First-principles data

## LaCuOS (P4/nmm, #129)
r2SCAN results
formation energy: -2.25 eV/atom

## wolframite-type MnWO₄, r2SCAN+U relaxed structure
mBJ results
computed least direct gap: 2.49 eV

## Bi12GeO20 (I23)
r2SCAN+D3 results
electronic permittivity: 5.75

## cubic Mg₂Ge
revPBE+D3 results
isotropic shear modulus: 49.0 GPa
isotropic Young's modulus: 114 GPa
isotropic Poisson's ratio: 0.166
elastic constant C11: 121 GPa
elastic constant C12: 24.9 GPa
elastic constant C13: 24.9 GPa
measured: shear modulus 46.8 GPa (Voigt average from measured stiffnesses), C11 117.9 GPa, C12 23 GPa (sound velocities)

## rock-salt LiBr (Fm-3m)
r2SCAN0 results
remark: without LO-TO splitting
highest zone-center phonon: 158 cm-1
measured: LiBr (Fm-3m): highest zone-centre phonon 171 cm⁻¹ (film, 295 K, far-infrared transmission minimum)

## PbFCl-type BiOBr
PBE+D3 results
remark: the highest of several in any direction
LO phonon at Γ: 502 cm⁻¹

## TlTaS₃ (Pnma, #62)
LAK results
volume: 25.2 Å³/atom
measured: volume 22.97 Å³/atom (diffraction)

## Ta₄AlC₃ MAX phase
B3LYP results
volume: 12.9 Å³/atom
measured: volume 12.64 Å³/atom (293 K, diffraction)

## B1 LiCl
PET-MAD (a learned potential that was trained on r2SCAN), at its own relaxed structure and not DFT's results
formation energy: -2.08 eV/atom
measured: formation enthalpy -408.6 kJ/mol, or -2.117 eV/atom (298 K)

## Ga₂Sn₂S₅ (Pna2₁, #33), structure from r2SCAN relaxation
r2SCAN with independent particles and HSE06's gap, where absorption reaches 1 per μm results
remark: by direct transitions alone, 0.09 eV above the indirect gap
computed optical gap: 2.42 eV
measured: Ga2Sn2S5 (orthorhombic): band gap 2.02 eV

## alpha-CoI₂
r2SCAN+D3 results
remark: D3 may have made this false
volume: 30.8 Å³/atom

## h-YMnO₃ (P6₃cm, #185)
HSEsol results
computed band gap: 2.62 eV
measured: optical gap 1.28 eV (hexagonal, single crystal, 298 K, absorption edge)